Computed values

1. ordered Sb₂Se₀.₅Te₂.₅ (C2/m, no. 12), Pb substituting for Sb (next to 3 Se and 3 Te), 1 in every 12 substituted: MACE-MPA-0+D3(BJ) (machine-learned potential) substitution energy -0.3 eV
2. AsB₂Cs₂O₁₆P₃Zn₂ (P1, no. 1): DFT-PBE (remark: doubtful) hole mass (harmonic mean over directions) 5.834 m_e
3. rock-salt lanthanum monosulphide (Fm3̄m, no. 225): DFT (LDA) calculated band gap 0.0 eV [expt.: band gap = 0 eV (a metal, no gap)]
4. C₂K₂Pd (P3̄m1, no. 164): DFT-PBE volume 24 Å³ per atom
5. COSc₂ (P6̄m2, no. 187), (112̄0) face, thickness t = 3.8 Å: DFT-PBE ionization potential 2.8 eV
6. silicon monophosphide, neutral antisite Si on the P sublattice (site 3 of 3) in a sheet, supercell of 36 atoms, under phosphorus-rich conditions: PBEsol+D3 (remark: doubtful: it includes the strain energy of another functional's geometry) defect formation energy 1.9 eV
7. MoN₂Zr (P6̄m2, no. 187), (112̄0) face, thickness t = 9.0 Å: PET-OMat-S (machine-learned potential) surface energy 1.1 J/m²
8. MoSeTe (R3m, no. 160): SevenNet-0+D3(BJ) (machine-learned potential) (remark: without LO-TO splitting) top optical phonon 280 cm⁻¹
9. Ge₂LaScSi₂ (P2, no. 3): DFT-PBEsol (remark: doubtful: it includes the strain energy of another functional's geometry) energy of formation -0.5 eV per atom
10. ZnSnAs2 (R3m), neutral Zn-on-As antisite (next to 1 Sn and 3 Zn), 28-atom cell: DFT-r2SCAN mean outward shift of the defect site's first shell of neighbours 0.086 Å, largest shift of a host atom 0.251 Å
11. 2H-SiC (P63mc), (10-10) surface, 8.0 Å film, hydrogen-capped: PET-OMAD-S (machine-learned potential) surface energy relative to the bulk and H2 molecules -0.026 J/m²
12. Mn₃NiTe₄ (P2/m, no. 10): DFT-PBEsol density of states within about 0.4 eV of the Fermi level 0.679 states/eV per atom, spin polarisation near the Fermi level -5.26 %, largest spin moment on one atom 4.013 μB
13. CdSSeZn (R3m, no. 160), (112̄0) face, thickness t = 8.2 Å: DFT-PBE electron affinity 4.1 eV
14. Hg3Zn2SeTe4 (Cm), neutral Zn vacancy (next to 4 Te), 30-atom cell: DFT-PBEsol mean outward shift of the defect site's first shell of neighbours -0.168 Å, largest shift of a host atom 0.368 Å
15. Mo₃N₄Ta (C2/m, no. 12), W substituting for Mo (site 1 of 2), 8.33% W-doped: DFT-r2SCAN density of states within about 0.4 eV of the Fermi level 0.397 states/eV per atom
16. La2FeCoSi2 (P-4m2): DFT-PBE (remark: doubtful: the average over energy may be far from the value at the Fermi level itself, and can even change the other way) density of states within about 0.4 eV of the Fermi level 0.654 states/eV per atom
17. B₄Fe₂Mo (Immm, no. 71), (001) face, thickness t = 18.8 Å: DFT-r2SCAN (remark: doubtful: it includes the strain energy of another functional's geometry) surface energy 2.1 J/m²
18. clausthalite (lead monoselenide), (001) face, thickness t = 6.2 Å: DFT-PBE calculated smallest direct gap 1.278 eV [expt.: bulk PbSe (rocksalt, Fm-3m): smallest direct gap = 0.29 eV (300 K)]
19. CoO, (001) film, about 12 Å thick: DFT (LDA) (remark: not the ground state) net moment 1.4 μB per atom
20. GeSi2 (P3m1): DFT-PBEsol calculated widest gap near the Fermi level 0.396 eV, calculated gap between filled and empty levels 0.396 eV
21. γ-tellurium(IV) oxide (P2₁2₁2₁, no. 19), (010) face, thickness t = 10.2 Å: DFT-PBE electron affinity 2.9 eV
22. GaAlPSb (R3m): DFT-PBE lattice constant a 4.133 Å, lattice constant c 20.38 Å, density 4.121 g/cm³, mean distance to the nearest neighbour 2.467 Å, shortest distance between two atoms 2.393 Å
23. LaO₈Ta₂Y (C2, no. 5): DFT-PBE mean electron mass 1.14 electron masses
24. BiIn₂Sb (R3m, no. 160), (112̄0) face, thickness t = 4.8 Å: DFT-PBE mean distance to the nearest neighbour 2.867 Å, distance between the film's outermost nuclei 3.204 Å, shortest distance between two atoms 2.836 Å